First-principles data

We ran r2SCANh on Tl2Rb2TeSe (C2/c) (on the lattice of Cs2Rb2TeSe) and found that its calculated energy band gap is 1.47 eV.

When tantalum diselenide (TaSe₂) (Fmm2, No. 42) (+1% isotropic strain within the (010) plane) is calculated with HSEsol+SOC, the calculated energy band gap is 0.00 eV. Measurements on unstrained TaSe2 (P63/mmc) find a band gap of 0 eV (a metal, no gap).

We ran HSE on Pt₅Co₂Sn (I4/mmm, No. 139) and found that its calculated energy band gap is 0.00 eV.

When TiIn₂AlO₆ (R3, No. 146) (-1% isotropic strain within the (0001) plane) is calculated with r2SCAN-L, the calculated energy band gap is 0.00 eV.